Calculated properties

Q: What does PW91 give for FePtNi₂ [#156]?
A: The total magnetic moment per atom is 1.1 μB per atom.

Task: estimate the revPBE result for RuIr [Pm-3m].
Answer: total magnetic moment per atom 0.7 μB per atom

Task: estimate the DFT (PBE) result for Mn₆Pt₅Co [#47].
Answer: total magnetic moment per atom 2.2 μB per atom

Q: What does HSE06 hybrid DFT give for SrFe₂TiO₆ [#123]?
A: The total magnetic moment per atom is 1.0 μB per atom.

Q: What does PBE+rVV10L+U give for TiTa₃O₈ [#123]?
A: The total magnetic moment per atom is 0.2 μB per atom.

Q: What does rSCAN give for VCl₃ [#148] (external pressure of 6 GPa)?
A: The total magnetic moment per atom is 0.5 μB per atom.

Task: estimate the DFT (PBE) result for TaRuCuCo [Pmmm] (at 7.5 GPa).
Answer: total magnetic moment per atom 0.2 μB per atom

Task: estimate the DFT (PBEsol) result for cubic SrVO3 [Pm-3m] (+1% biaxial strain in the (111) plane, other dimensions held).
Answer: total magnetic moment per atom 0.0 μB per atom

Q: What does r2SCAN meta-GGA give for LiFeAlF₆ [#150]?
A: The total magnetic moment per atom is 0.4 μB per atom.

Task: estimate the DFT (PBEsol) result for YFe4Al8 [I4/mmm] (-1.6% biaxial strain in the (001) plane).
Answer: total magnetic moment per atom 0.4 μB per atom

Q: What does HSEsol give for CrSBr [Pmmn] (at 6 GPa)?
A: The total magnetic moment per atom is 1.0 μB per atom.
In experiments on CrSBr (orthorhombic layered van der Waals, Pmmn) at ambient pressure, the saturation moment per atom is 0.9167 μB (single crystal, in a saturating field, magnetization).

Task: estimate the HSEsol result for VO₂ [#141].
Answer: total magnetic moment per atom 0.3 μB per atom

Q: What does r2SCAN meta-GGA give for Ni₉Cu₃O₁₆ [#115]?
A: The total magnetic moment per atom is 0.1 μB per atom.

Task: estimate the DFT (PBEsol) result for RhCo₃ [#187].
Answer: total magnetic moment per atom 1.4 μB per atom

Q: What does r2SCAN meta-GGA give for CuIr₃Ni₂ [#156]?
A: The total magnetic moment per atom is 0.3 μB per atom.

Q: What does r²SCAN+rVV10 give for CaFeSi₂O₆ [#15] (under uniaxial strain of -2.25% in the [001] direction)?
A: The total magnetic moment per atom is 0.4 μB per atom.

Q: What does DFT-LDA give for Fe4Co3Ni [P4/mmm]?
A: The total magnetic moment per atom is 2.0 μB per atom.

Task: estimate the HSE06 hybrid DFT result for a 2D sheet of MnPTe₃.
Answer: total magnetic moment per atom 1.0 μB per atom

Task: estimate the PBE+U result for Na3Gd3IrAs4 [P63mc].
Answer: total magnetic moment per atom 2.0 μB per atom

Q: What does r2SCAN meta-GGA give for cubic perovskite SrFeO₃ [#221] (ferromagnetically ordered)?
A: The total magnetic moment per atom is 0.8 μB per atom.
Experiment gives SrFeO3 (Pm-3m) a saturation moment per atom of 0.7 μB (in a saturating field, 4 K, pulsed-field magnetization along [111]).

Task: estimate the TPSS result for Co₂NiCu₂ [#71].
Answer: total magnetic moment per atom 0.7 μB per atom

Task: estimate the DFT-LDA result for Mn₃WP₂As₂ [#6] ((001)-plane biaxial strain: +3.6%, cell clamped out of plane).
Answer: total magnetic moment per atom 0.7 μB per atom

Task: estimate the DFT (PBE) result for Co2GaSn [P4/mmm].
Answer: total magnetic moment per atom 0.3 μB per atom

Q: What does WC give for La₂RuMnO₆ [#225]?
A: The total magnetic moment per atom is 0.4 μB per atom.